Computed values

- Ag3 H4 Li1 Pd2 (Amm2), (010) face, 6.9 Å thick film: r2SCAN work function Φ 4.5 eV
- WN (tungsten mononitride) (P6_3mc): PBEsol unit-cell edge length a 2.889 angstrom, lattice parameter c 6.414 angstrom
- yuanjiangite (AuSn), (10-10) face, 11.5 Å thick film: r2SCAN density of electronic states g(E) within roughly 0.2 eV on either side of the Fermi level 0.502 states/eV per atom
- Br1 C2 I1 Y2, freestanding sheet: PBEsol work function Φ 4.5 eV
- ThCr2Si2-type BaPd2As2, Va_Ba^×, vs. pure elements, 25 atoms/cell: MACE-MPA-0 (machine-learned potential) formation enthalpy 3.4 eV
- AlN (aluminum nitride) (F-43m), (110) face, 6.2 Å thick film: HSE06@PBE ionization potential (IP) 6.7 eV [lab value: AlN (P63mc): ionisation energy 9.5 eV (air-exposed epitaxial film, unchanged after sputter and anneal, synchrotron ARUPS)]
- PtAl2 (platinum dialuminide) (I4/mcm), (100) face, 9.1 Å thick film: PBE (remark: doubtful) density of electronic states g(E) within roughly 0.2 eV on either side of the Fermi level 0.440 states/eV per atom
- In1 O3 V1 (R3c): PET-OMat-S (machine-learned potential) VRH shear modulus G 56.43 GPa, Young's modulus (Voigt–Reuss–Hill average) 152.6 GPa, c11 273.3 GPa, c12 164.6 GPa, c13 119.7 GPa, c33 221.1 GPa
- α-quartz silicon dioxide (P3_121), (0001) face, 7.3 Å thick film: PBE surface formation energy 2.2 J/m² [lab value: SiO2 (quartz, P3121): mean surface energy 0.78 J/m² (powder)]
- CaF2 (Fm-3m), neutral Ca vacancy, 24-atom cell, Ca-rich: revPBE formation enthalpy 13.4 eV
- hcp terbium metal, (0001) face, 5.8 Å thick film: PBE (remark: not the ground state) density of electronic states g(E) within roughly 0.2 eV on either side of the Fermi level 5.596 states/eV per atom, spin polarisation in the vicinity of the Fermi level -66.92 %, largest on-site spin moment 5.813 μB
- InAlPAs (R3m), (11-20) surface, 6.1 Å film: LDA surface formation energy 0.8 J/m²
- BN (boron nitride) (F-43m): LDA VRH shear modulus G 405.3 GPa, Young's modulus (Voigt–Reuss–Hill average) 905.4 GPa, c11 820.5 GPa, c12 180.7 GPa, c44 474.7 GPa, Poisson's ratio νH in the Hill approximation 0.117 [lab value: shear modulus 409 GPa (cubic, isotropic average), Young's modulus 909.05 GPa (cubic, 298 K, isotropic aggregate average from single-crystal elastic constants), C11 820 GPa (cubic (c-BN)), C12 190 GPa, C44 480 GPa, Poisson's ratio 0.15 (cubic)]
- delta′-dititanium nitride, Ti_i^×, in the nitrogen-rich limit, using a cell of 30 atoms: SevenNet-l3i5 (machine-learned potential) formation enthalpy 5.6 eV
- body-centered tetragonal indium, (001) face, 9.1 Å thick film: CHGNet 0.3.0 (machine-learned potential) surface formation energy 0.1 J/m² [lab value: In (I4/mmm): mean surface energy 0.63 J/m² (generally measured just below the melting point)]
- Au3Ag2 (Immm): PBE density of electronic states g(E) within roughly 0.2 eV on either side of the Fermi level 0.235 states/eV per atom
- Mo1 Se1 Te1 (P6_3mc), freestanding sheet, 1L nanosheet: LDA energy of cleavage 0.3 J/m²
- Pb3 S1 Se1 Te1 (P3m1): MACE-MPA-0 (machine-learned potential) enthalpy of formation -0.5 eV atom⁻¹
- Cd2 S1 Se1 (R3m), (11-20) face, 8.4 Å thick film: HSE06@PBE calculated direct band gap 2.372 eV
- Zn4SO3 (P-43m), neutral O vacancy, 32-atom cell: HSE06@PBE calculated largest energy gap near the Fermi level 1.435 eV, calculated occupied-unoccupied gap 1.435 eV
- Nb1 Re1 S6 W1 (Cm), freestanding sheet, 2-layer stack: PBE+D3(BJ) (remark: doubtful) EA 4.4 eV
- antipolar orthorhombic hafnia, (001) face, 15.1 Å thick film: PBEsol mean nearest-neighbour distance 2.047 angstrom, vertical distance between the film's topmost and bottommost nuclei 14.30 angstrom, smallest interatomic separation 1.943 angstrom
- VSi2, (001) film, about 10 Å thick, with Hf for the outermost V: LDA mean nearest-neighbour distance 2.472 angstrom, height difference Δz between the highest and lowest atoms 8.878 angstrom, shortest interatomic distance between a substituted site and the remainder of the film 2.600 angstrom
- Bi1 Sb1 Sn1 Te4 (R3m): LDA (remark: doubtful: the gap is so narrow that the bands may be crossed or inverted) calculated direct band gap 0.136 eV
- In1 S2 Se2 Ta1 (Pm), freestanding sheet, 2-layer stack: PET-OMat-S+D3(BJ) (machine-learned potential) energy of cleavage 0.4 J/m²
- Ga1 N3 Sr3 (P6_3/m), (0001) face, 8.1 Å thick film: PBE (remark: doubtful: it includes the strain energy of another functional's geometry) surface formation energy 0.5 J/m²
- WTiO4 (Pmma): WC density of electronic states g(E) within roughly 0.4 eV on either side of the Fermi level 0.346 states/eV per atom
- SiSeS (I212121): WC cell volume per atom 23 Å3/atom
- Mo1 Nb1 S2 Se2 (P3m1), Va_Nb^×, cell size N_atoms = 24: r²SCAN+D3(BJ) density of electronic states g(E) within roughly 0.4 eV on either side of the Fermi level 0.235 states/eV per atom
- Al1 Ga1 In6 S1 Te7 (Cm): MACE-MPA-0 (machine-learned potential) cell volume per atom 33 Å3/atom
- Al4 As1 P3 (Amm2), Va_P^× (site 1 of 2), cell size N_atoms = 32: LDA (remark: doubtful) net spin magnetic moment per cell 0.331 μB, largest on-site spin moment 0.080 μB
- SnGeSi (Cm), (010) surface, 4.2 Å film, hydrogen-capped: PBE distance between the slab's top and bottom atomic planes, not counting H 2.522 angstrom, smallest separation between two non-hydrogen atoms 2.405 angstrom